Computed values

Formula & Symmetry & System & observed & Functional & Remark & Result \\
\hline
rhombohedral RhLuF$_{6}$ & R$\bar{3}$ & - & - & PBEsol & - & volume 15 A^3/atom \\
AlBN2 & Pm & +2% uniaxial strain along [100] & - & rVV10 & without LO-TO splitting & maximum zone-center phonon frequency (no LO-TO splitting) 1391 cm^-1 \\
tetragonal Ba$_{2}$SH$_{2}$ & I4/mmm & - & - & HSE06 & - & calculated energy gap 3.3 eV \\
BiInO2S & P4mm & - & - & SevenNet-l3i5 (machine-learned potential) & - & minimum optical phonon frequency ω$_{min}$ at the Γ point (imaginary modes negative) 75.24 cm^-1 \\
cubic Cd$_{2}$AgSc & Fm$\bar{3}$m & biaxially strained by +1.6% in the (111) plane & - & r2SCAN & - & volume 20 A^3/atom \\
InAl3P3As & Pmm2 & +1.5% biaxial strain in the (001) plane & - & GFN1-xTB (tight binding) & - & volume 23 A^3/atom \\
orthorhombic CuAsS & Pmn2$_{1}$ & - & CuAsS (Pnma): volume = 19.35 Å³/atom (298 K, diffraction) & PBEsol & - & volume 17 A^3/atom \\
Al3GaS2Te4 & P1 & - & - & r2SCAN & - & formation energy -0.7 eV per atom \\